MoSi2-type Ti2Pd (space group I4/mmm) / PET-OMAD-S (machine-learned potential) / mean atomic volume: 15.5 Å³ per atom; vs measured: volume = 16.00 Å³/atom (diffraction)
dhcp palladium, uniaxially strained by +1.6% along [11-20], zero transverse strain / GGA-PBEsol / lowest optical phonon frequency at Γ (imaginary shown as negative): 54.27 1/cm
Ba1 Cd2 (space group Fd-3m) / PBEsol+D3(BJ) / mean atomic volume: 27.2 Å³ per atom
Ir2 Ni2 V1 (space group C2/m) / HSE / mean atomic volume: 12.3 Å³ per atom
Cs1 H6 Lu1 Ru1 (space group F-43m) / HLE16 (remark: doubtful) / hole effective mass mh* harmonically averaged over directions: 4.761 m_0
Al1 Cu2 In1 S3 Se1 (space group P1) / PET-OMAD-S+D3(BJ) (machine-learned potential) / lowest optical phonon frequency at Γ (imaginary shown as negative): 59.23 1/cm
Hf1 Mo2 Pt2 Ti3 (space group I4mm), (110) biaxial strain, ε = +2.4% / HSE / computed VBM–CBM gap: 0.00 eV
H2 I1 La1 (space group R-3m), shear strain of +3% between the [11-20] and [1-100] directions / HSE06+D3(BJ) (remark: without LO-TO splitting) / ω_max(Γ): 1121 1/cm
Hf1 O1 Zr3 (space group Pm-3m) / HSE (remark: doubtful: it includes the strain energy of another functional's geometry) / ΔEf: -1.12 eV per atom
Ba1 Cu1 Mg1 (space group P4/nmm) / HSE / ΔEf: -0.04 eV per atom
As1 Ge1 Ru2 Y1 (space group I4mm) / GGA-PBEsol / c33: 248.6 GPa / c44: 66.78 GPa / Poisson's ratio (Voigt–Reuss–Hill average): 0.288 / longitudinal wave velocity of the polycrystalline aggregate: 5.523 km/s / transverse sound velocity vt of the polycrystalline aggregate: 3.012 km/s / Debye temperature ΘD from the average sound velocity: 387.6 K
Ag1 F3 Rb2 (space group Immm) / r²SCAN / mean atomic volume: 19.4 Å³ per atom
OsB (osmium monoboride) (space group Immm) / GGA-PBEsol / λep: 0.304 / conduction-electron mean free path at room temperature: 12.80 nm
Be1 Te4 Zn3 (space group R3m), shear strain of +6.75% between the [1-100] and [0001] directions / GGA-PBEsol (remark: without LO-TO splitting) / ω_max(Γ): 466 1/cm
Bf-titanium monoboride / HSE03 / computed VBM–CBM gap: 0.00 eV; vs measured: TiB (Pnma): band gap = 0 eV (a metal, no gap)
H1 Mg1 Ra1 Sb1 (space group P3m1) / r²SCAN (remark: without LO-TO splitting) / ω_max(Γ): 1057 1/cm
VZnBr4 (space group C2/m) / DFT-LDA (remark: not the ground state) / me*: 0.55 m_0
Cu2 La1 Mg1 (space group R-3m) / r2SCAN+SOC / mean density of states in a window of roughly ±0.2 eV centred on EF: 0.696 states/eV per atom / Fermi velocity averaged over the Fermi surface: 4.718 10⁵ m/s
I2 Mo1 O2 (space group C2/c) / DFT-LDA / computed VBM–CBM gap: 0.00 eV
Ag1 As2 Ga3 Te2 (space group P-4m2) / DFT-LDA / lowest optical phonon frequency at Γ (imaginary shown as negative): 27.43 1/cm
TiPtCu2 (space group P4/mmm) / GGA-PBEsol / c13: 155.7 GPa / c33: 206.7 GPa / c44: 43.39 GPa / direction-averaged Drude plasma frequency: 4.572 eV / bare in-plane plasma frequency ωp,ab: 4.849 eV / ħω_p,c: 3.958 eV
KTiF5 (space group Immm) / GGA-PBEsol (remark: without LO-TO splitting) / ω_max(Γ): 649 1/cm
Mg2 O7 Ta2 (space group C2/m) / HSE / transverse sound velocity vt of the polycrystalline aggregate: 2.334 km/s / Debye temperature ΘD from the average sound velocity: 328.4 K
Hf1 Sn2 Ti1 (space group P4/mmm), with the lattice vectors of HfTiAl2 / GGA-PBEsol / mean density of states in a window of roughly ±0.2 eV centred on EF: 0.495 states/eV per atom / Fermi velocity averaged over the Fermi surface: 5.239 10⁵ m/s / direction-averaged Drude plasma frequency: 5.399 eV / bare in-plane plasma frequency ωp,ab: 5.357 eV / ħω_p,c: 5.480 eV / directionally averaged resistivity–mean free path product: 11.67 10⁻¹⁶ Ω m²